Calculated properties

Zr3Hf2O10 (No. 12) / SCAN (remark: doubtful) / hole mass (harmonic mean over directions) 0.709 m_e
WHfCN (No. 123) / optB88-vdW / bulk modulus 300 GPa
wurtzite MgTe, under biaxial strain of -1.2% in the (0001) plane / PBEsol / energy relative to the unstrained cell 1.812 meV/atom / mean in-plane stress, positive in tension -0.722 GPa
W2Sn2Se3Te5 (No. 156) / rev-vdW-DF2 / formation energy -0.1 eV/atom
La2PbSnO6 (No. 123) / PBEsol / lattice constant a 4.231 Å / lattice constant c 8.454 Å / density 7.677 g/cm³ / mean distance to the nearest neighbour 2.252 Å
ZrSSe (No. 156), uniaxially strained by -1.2% along [11-20] / GFN1-xTB (tight binding) (remark: doubtful: it relaxed to a cell whose proportions differ from the given one's by over 8%; without LO-TO splitting) / highest zone-center phonon 251 cm-1
Sb2O3 (No. 114) / PBEsol / formation energy -1.4 eV/atom [experiment: Sb2O3 (phase not stated): formation enthalpy -164.9 kcal/mol (298 K)]
1T-SnSe2, ε = +3% along [1-100], all other strain components zero / PBE+D3(BJ) / calculated band gap 0.3 eV [experiment: unstrained SnSe2 (P-3m1): band gap 1.0 eV]
NbSi3C2Ge2 (P3m1) / LDA / density of states within about 0.4 eV of the Fermi level 0.382 states/eV per atom
TiW3Co8 (P-4m2), on the lattice of TiNb3Co8 / r2SCAN / density of states within about 0.4 eV of the Fermi level 1.097 states/eV per atom / spin polarisation near the Fermi level -21.26 % / largest spin moment on one atom 1.670 μB
γ-TiH (No. 131), under biaxial strain of +1.2% in the (001) plane / r2SCAN (remark: without LO-TO splitting) / highest zone-center phonon 1425 cm-1
spinel MgRh2O4 / revPBE / electron effective mass 0.62 m_e
HfTi3O8 (No. 21), under biaxial strain of -1% in the (001) plane / HSE06 / calculated band gap 3.7 eV
Mg (No. 229) / WC / density of states within about 0.2 eV of the Fermi level 0.423 states/eV per atom
Gd2O2Te (I4/mmm) / r2SCAN / lowest optical phonon at the zone centre (negative if imaginary) 65.78 cm⁻¹
akimotoite (MgSiO3), under biaxial strain of +1.5% in the (0001) plane / r2SCAN / volume 9 Å³/atom [experiment: unstrained MgSiO3 (R-3): volume 8.75 Å³/atom (diffraction)]
rutile SnO2 (No. 136), ε = -3% along [001], all other strain components zero / PBEsol / mean distance to the nearest neighbour 2.043 Å / shortest distance from O to its first shell of neighbours 2.043 Å / longest distance from O to its first shell of neighbours 2.057 Å
MoCrO6 (Pm) / PBE+D3(BJ) / volume 15 Å³/atom
Li13Sn5 (No. 164), uniaxially strained by -1.6% along [1-100] / PBE / calculated band gap 0.0 eV
Cd2Zn2Se3Te (No. 25) / Stillinger-Weber (force field) / lowest optical phonon at the zone centre (negative if imaginary) 65.25 cm⁻¹
GaAlN2 (No. 156), 17% unlike-species pairs, P3m1 ordering / LDA / formation energy -1.2 eV/atom
Sn4CuAu3 (No. 164), under biaxial strain of +1% in the (0001) plane / PW91 / density of states at the Fermi level 0.349 states/eV per atom
Ge4S2SeTe (No. 6) / GW (G₀W₀@PBE) / calculated band gap 0.9 eV
SnSiO4 (No. 4) / PBE (remark: doubtful) / hole mass (harmonic mean over directions) 5.491 m_e